First-principles data

crystal & symmetry & system & experiment & method & remark & highest zone-center phonon [cm-1] \\
\hline
HfTi2Zn & P4/mmm & - & - & PBEsol & without LO-TO splitting & 244 \\
MgMoO6RaSr & F-43m & - & - & PBEsol & without LO-TO splitting & 781 \\
Y2Pt2Au intermetallic & Immm & - & - & PBEsol & without LO-TO splitting & 193 \\
TaW5 intermetallic & Cmmm & - & - & PBEsol & without LO-TO splitting & 219 \\
L12 FePd3 & Pm-3m & - & - & EAM (force field) & without LO-TO splitting & 227 \\
otavite (CdCO3) & R-3c & - & highest zone-centre phonon = 1393 cm⁻¹ (powder, Raman at ambient conditions) & PBEsol & without LO-TO splitting & 1390 \\
Fr2NaTlF6 (francium sodium thallium fluoride) & Fm-3m & - & - & r²SCAN & without LO-TO splitting & 440 \\
CoAuP (cobalt gold phosphide) & P4/nmm & - & - & HSE06 & without LO-TO splitting & 390 \\
CaScCu2Pb2 intermetallic & P-3m1 & biaxially strained by +1.5% in the (0001) plane & - & HSE06 & without LO-TO splitting & 213 \\
cubic double perovskite strontium aluminum tantalate & - & +2.4% strain applied along the [001] axis & - & HSE06 & without LO-TO splitting & 873 \\
RbCa2O6At & R-3 & - & - & PET-MAD-S 1.6 (machine-learned potential) & without LO-TO splitting & 661 \\
IrPtCu2 & P4mm & - & - & HSE06 & without LO-TO splitting & 231 \\
Hf3ZrSe8 & C2/m & - & - & PBEsol & doubtful: it relaxed to a cell whose proportions differ from the given one's by over 8%; without LO-TO splitting & 244 \\
La2CaAl intermetallic & P4mm & - & - & MACE-MPA-0 (machine-learned potential) & without LO-TO splitting & 201 \\
Mg2GaAl2 intermetallic & P2/m & - & - & PBEsol & without LO-TO splitting & 330 \\
TiSb2O6F2 & P-3 & - & - & SevenNet-l3i5+D3(BJ) (machine-learned potential) & without LO-TO splitting & 817 \\
Rb4SSe & P4/mmm & +1% biaxial strain in the (001) plane, other dimensions held & - & GAM & without LO-TO splitting & 145 \\
GeS5Sr4 & I4 & at 1 GPa & - & r²SCAN & without LO-TO splitting & 274 \\
ordered K0.25Rb0.75SrBi & I4mm & biaxially strained by +3.6% in the (001) plane & - & HSE06 & without LO-TO splitting & 138 \\
ordered LaAs0.75Sb0.25 & Cmmm & - & - & PBEsol & without LO-TO splitting & 161 \\
anti-Ruddlesden–Popper Bi2Ca4O & - & - & - & PBEsol & without LO-TO splitting & 314 \\
GaIn2Se2Te & P3m1 & -0.8% strain applied along the [11-20] axis & - & PET-OMAD-S+D3(BJ) (machine-learned potential) & without LO-TO splitting & 258 \\
Cu2S3Si & Cmc21 & biaxially strained by -3% in the (001) plane & - & r²SCAN & without LO-TO splitting & 581 \\
ordered YSc0.5Ga0.5N2 & Pmmm & - & - & HSE06 & without LO-TO splitting & 656 \\